MACE-MPA-0 (machine-learned potential) predicts that ScVCr2O6 [R3] (remark: not the ground state; without LO-TO splitting) has a highest-frequency Γ mode without LO–TO splitting of 664 cm^-1. SevenNet-0 (machine-learned potential) gives rhombohedral intermetallic Sc₄Ag₂AuAl [R3̄m, rhombohedral] (remark: without LO-TO splitting) a highest-frequency Γ mode without LO–TO splitting of 210 cm^-1. DFT-PBEsol predicts that MgIn2GeN4 [Pmm2] (remark: without LO-TO splitting) has a highest-frequency Γ mode without LO–TO splitting of 702 cm^-1. DFT (LDA) predicts that tetragonal intermetallic FeRh₄Zn₂Sn [P4/mmm, tetragonal] (remark: without LO-TO splitting) has a highest-frequency Γ mode without LO–TO splitting of 258 cm^-1. DFT-r2SCAN predicts that WRuCoAl [Pmmm] (remark: without LO-TO splitting) has a highest-frequency Γ mode without LO–TO splitting of 364 cm^-1. DFT-PBEsol predicts that rhombohedral GaP (gallium phosphide) [R3̄m, rhombohedral] (+4.5% shear, axes [112̄0] and [11̄00]) (remark: without LO-TO splitting) has a highest-frequency Γ mode without LO–TO splitting of 459 cm^-1. In the lab, unstrained GaP (zinc blende, F-43m) shows a highest zone-centre phonon of 367 cm⁻¹ (Raman spectroscopy). rVV10 predicts that triclinic C₅H₁₀N₁₀O₂ [P1̄, triclinic] (remark: without LO-TO splitting) has a highest-frequency Γ mode without LO–TO splitting of 3133 cm^-1. PET-OMat-S (machine-learned potential) gives LaYFe2CGe2 [Cm] (remark: without LO-TO splitting) a highest-frequency Γ mode without LO–TO splitting of 842 cm^-1. DFT-PBEsol gives orthorhombic intermetallic Fe₅Ni₆Al [Immm, orthorhombic] (remark: without LO-TO splitting) a highest-frequency Γ mode without LO–TO splitting of 347 cm^-1. DFT-r2SCAN predicts that trigonal intermetallic Ni₂Mn [P3̄m1, trigonal] (remark: not the ground state; doubtful; without LO-TO splitting) has a highest-frequency Γ mode without LO–TO splitting of 264 cm^-1. PET-OMat-S (machine-learned potential) predicts that tetragonal BaLa₅S₈ (barium lanthanum sulfide) [I4̄, tetragonal] (remark: without LO-TO splitting) has a highest-frequency Γ mode without LO–TO splitting of 267 cm^-1. PET-OMat-S (machine-learned potential) gives orthorhombic intermetallic Fe₅Pb [Cmmm, orthorhombic] (remark: without LO-TO splitting) a highest-frequency Γ mode without LO–TO splitting of 276 cm^-1.